GaPO4 (I-4), +1.5% uniaxial strain along [110], other dimensions held by GLLB-SC -> calculated direct band gap 8.702 eV; vs experiment: unstrained GaPO4 (P3121): band gap 7.1 eV
ScInAu2O6 (P2/m, #10) by DFT (r2SCAN) (remark: without LO-TO splitting) -> highest phonon wavenumber at q = 0 (without LO–TO splitting) 766 cm-1
Hf4RhCu (P4/mmm, #123) by PET-MAD-S 1.6 (machine-learned potential) -> cell volume per atom 18.6 Å³ per atom
LaO2 (I4/mmm, #139), same cell size and shape as LaN2 by DFT (r2SCAN) -> ρ_0λ within the basal plane 741.8 10⁻¹⁶ Ω m², c-axis resistivity–mean free path product 4.538 10⁻¹⁶ Ω m²
SrLa3Al8 (P3m1, #156) by r²SCAN+SOC -> cell volume per atom 22.7 Å³ per atom
Cu2Bi2O2SSe (P4mm, #99) by MACE-MPA-0+D3(BJ) (machine-learned potential) -> cell volume per atom 16.4 Å³ per atom
MgPdZn (Amm2) by hybrid DFT (HSE06) (remark: doubtful: it includes the strain energy of another functional's geometry) -> E_form -0.60 eV/atom
HgSnBiSb (I212121, #24) by DFT (LDA) -> average DOS within approximately ±0.2 eV of the Fermi level 0.093 states/eV per atom
RbICl (P-1) by MACE-MPA-0 (machine-learned potential) -> E_form -1.45 eV/atom
POFCl2 (P21/c, #14), at 2 gigapascals by DFT (LDA) -> calculated direct band gap 5.179 eV
KAuSe2 (P4/mbm), -2% biaxial strain in the (100) plane by DFT-PBEsol (remark: doubtful) -> ⟨ε_∞⟩ 8.127, mean long-wavelength refractive index 2.851
V3CrW2 (Amm2, #38) by DFT-PBEsol -> cell volume per atom 13.5 Å³ per atom
Na3H2At (I4/mmm), -2% biaxial strain in the (001) plane by DFT (r2SCAN) -> lowest optical phonon frequency at Γ (imaginary shown as negative) 55.28 cm-1, ⟨ε_∞⟩ 3.443, mean long-wavelength refractive index 1.856, optical birefringence (extraordinary minus ordinary) 0.013
HfZrSi2 (Amm2, #38) by WC -> average DOS within approximately ±0.2 eV of the Fermi level 0.263 states/eV per atom, avg. Fermi velocity v_F 4.935 10⁵ m/s
CuAuGa2S4 (I-4, #82) by PET-MAD-S 1.6 (machine-learned potential) -> lowest optical phonon frequency at Γ (imaginary shown as negative) -29.19 cm-1
TiNbC (I41md, #109), same cell size and shape as TiVC by DFT-PBEsol -> average DOS within approximately ±0.4 eV of the Fermi level 0.546 states/eV per atom
Mn2OsSi (Pmmm, #47) by optB86b-vdW (remark: doubtful) -> average DOS within approximately ±0.2 eV of the Fermi level 0.594 states/eV per atom, avg. Fermi velocity v_F 2.520 10⁵ m/s, spin polarization around the Fermi energy 77.19 %, highest spin moment of any atom 2.618 μ_B
Fe2Pt3 (I4/mmm, #139) by EAM (force field) -> lowest optical phonon frequency at Γ (imaginary shown as negative) 68.64 cm-1
Mg2CdZnS4 (R3m, #160) by SevenNet-l3i5 (machine-learned potential) -> elastic stiffness coefficient c44 15.73 GPa, Poisson's ratio from the Hill-averaged bulk and shear moduli 0.350, polycrystalline longitudinal sound velocity 5.069 km s⁻¹, speed of sound (shear waves, polycrystal) 2.437 km s⁻¹, Debye temperature from elastic wave velocities 286.4 K
ZnScInSSe3 (P1, #1) by DFT (r2SCAN) -> lattice parameter a 5.716 Å, cell length b 5.794 Å, unit cell dimension c 6.991 Å, density 4.341 g/cm3, average nearest-neighbor distance ⟨d_NN⟩ 2.437 Å
MgCd2SeSTe (Cm, #8), ε_biax = +3% in the (001) plane, all other strains zero by DFT (r2SCAN) (remark: without LO-TO splitting) -> highest phonon wavenumber at q = 0 (without LO–TO splitting) 296 cm-1
LiGeNO (R3m) by SCAN+rVV10 (remark: doubtful: the cell isn't fully relaxed) -> cell volume per atom 10.6 Å³ per atom
MgCd4O5 (I4/m, #87), +2% (100) biaxial strain by SevenNet-0 (machine-learned potential) -> strain energy 5.109 meV atom⁻¹, average of the two in-plane principal stresses (tension taken as positive) 3.072 GPa
Mg2ZnN2 (I4/mmm, #139), at 4 gigapascals by PET-OMat-S (machine-learned potential) -> Tr(κ_L)/3 at 300 K 11.49 W/mK, κ_L (⊥ c, 300 K) 11.58 W/mK, κ_L,c(300 K) 11.31 W/mK, mean κ_lat of the monoisotopic crystal at T = 300 K 12.04 W/mK